Computed values

Si4GeSn3 (Cm, No. 8), (001) plane strained biaxially by -1.5% by LDA → volume 24.0 Å^3/atom
zinc-blende CdS (F-43m, No. 216) by HSE06 → calculated lowest direct band-gap energy E_dir 2.081 eV; vs experiment: band gap = 2.5 eV
GeSi3 (Cmcm), +1.5% uniaxial strain along [001] by Tersoff (force field) → E(ε) − E(0) 2.059 meV per atom, uniaxial stress (+ tensile, − compressive) 2.141 GPa
PtHg2 (P4/mmm, No. 123), uniaxial strain ε = +1.5% along [110] by r2SCAN → lowest ω_opt(Γ) (< 0 if imaginary) 50.17 1/cm
MoSeTe, two-dimensional structure, in-plane uniaxial ε = +1.5%, ⊥ shortest lattice translation by rSCAN → CBM effective mass 0.55 m_0
InGaN2 (P3m1, No. 156), uniaxial strain ε = +0.75% along [1-100] by GFN1-xTB (tight binding) → E(ε) − E(0) 0.287 meV per atom, uniaxial stress (+ tensile, − compressive) 0.794 GPa
Tl2Co2Si2O7 (Ama2, No. 40) by PBE+U → maximum site-projected spin moment 2.700 Bohr magnetons
cubic double perovskite Sr2GaTaO6, (110) plane strained biaxially by +1% by PBEsol → volume 12.4 Å^3/atom; vs experiment: unstrained Sr2GaTaO6 (I4/m): volume = 12.27 Å³/atom (298 K, diffraction)